formula	space group	case	method	remark	result	measured
RaSr<sub>2</sub>Se<sub>3</sub>	No. 164	+2% biaxial strain in the (11-20) plane	PET-MAD-S 1.6 (machine-learned potential)	-	volume 34.6 Å³/atom	-
PtAu<sub>2</sub>Zn<sub>3</sub>	No. 123	on the lattice of NiAu2Zn3	DFT-HSE06	-	calculated band gap 0.00 eV	-
MoAs<sub>2</sub>	No. 12	+1.6% biaxial strain in the (001) plane, other dimensions held	r²SCAN+SOC	-	density of states within about 0.2 eV of the Fermi level 0.371 states/eV per atom	-
LiRhSe2	R-3m	-	DFT-PBEsol	-	extinction coefficient at 193 nm 1.947	-
L12 Pt<sub>3</sub>Ag	-	+1% uniaxial strain along [110]	EAM (force field)	-	volume 15.1 Å³/atom	unstrained Pt3Ag (Pm-3m): volume = 14.83 Å³/atom (diffraction)
LaCo<sub>2</sub>SiAs	No. 107	-	DFT-PBEsol	-	density of states within about 0.2 eV of the Fermi level 0.669 states/eV per atom; spin polarisation near the Fermi level 23.00 %; shear modulus (Hill average) 73.54 GPa; Young's modulus (Hill average) 185.0 GPa; elastic constant C11 235.2 GPa; elastic constant C12 66.36 GPa	-
CuAl<sub>3</sub>As<sub>2</sub>Se<sub>2</sub>	No. 115	-	SevenNet-0 (machine-learned potential)	-	elastic constant C44 32.96 GPa; Poisson's ratio (Hill average) 0.320; longitudinal speed of sound in a polycrystal 5.011 km/s; transverse speed of sound in a polycrystal 2.579 km/s; elastic Debye temperature 303.1 K	-
TiMnIrSn	No. 216	-	TM	-	volume 14.8 Å³/atom	-
CrPt<sub>5</sub>	No. 189	-	DFT-r2SCAN	not the ground state	magnetic moment 0.46 μB/atom	-
Sc<sub>2</sub>H<sub>2</sub>FBr<sub>3</sub>	No. 156	-	HSE06+D3	-	volume 17.3 Å³/atom	-
K<sub>4</sub>H<sub>2</sub>SeSI<sub>2</sub>	No. 6	-	r²SCAN+D3(BJ)-ATM	-	static dielectric constant 5.4	-
BaGe2O3	Imma	-	DFT-PBEsol	-	transverse speed of sound in a polycrystal 1.691 km/s; elastic Debye temperature 215.1 K	-
Ag<sub>2</sub>O	No. 136	-	RPA@r²SCAN	-	formation energy 0.00 eV/atom	Ag2O (Pn-3m): formation enthalpy = -31.05 kJ/mol (298.15 K)
FeCoNi<sub>2</sub>	No. 123	+2% biaxial strain in the (001) plane	DFT-PBEsol	-	magnetic moment 1.40 μB/atom	-
Pd<sub>2</sub>CuSn<sub>4</sub>	No. 166	+1.6% biaxial strain in the (10-10) plane	DFT-PBEsol	without LO-TO splitting	highest zone-center phonon 207 cm-1	-
TiTaWAl	No. 216	-	rSCAN	-	volume 16.3 Å³/atom	-